Simulation summary

| Formula | Space group | experimental value | Functional | Volume [Å³/atom] |
|---|---|---|---|---|
| SrPd5 | P6/mmm | volume = 18.66 Å³/atom (diffraction) | DFT (r2SCAN) | 19 |